Calculated properties

DFT (PBEsol) gives tetragonal BaNi2As2 a net magnetic moment μ of 0.00 μ_B/atom.

DFT (PBE) gives vanadium(III) borate (VBO3) in P-1, No. 2 a maximum atomic magnetic moment μ_max of 0.62 Bohr magnetons, a saturation magnetisation μ_0M_s of 0.00 T and a lowest energy among non-FM spin configurations, referenced to FM of -31 meV per magnetic atom. When VBO3 (R-3c) is measured, the saturation moment per atom is 0.362 μB (single crystal, static magnetisation).

r2SCAN meta-GGA predicts that LiCo3C in Pm-3m, No. 221 has a calculated density of 6.11 g/cm^3, a ΔE vs. competing phases of 180 meV atom⁻¹, a crystal binding energy relative to isolated atoms of 4.53 eV/atom and a DOS(E_F) of 0.32 per eV per atom.

r2SCAN meta-GGA predicts that yttrium orthoniobate (YNbO4) in I41/amd, No. 141 has a V/N of 14.6 Å³/atom. Experimentally, YNbO4 (C2/c) has a volume of 12.36 Å³/atom (diffraction).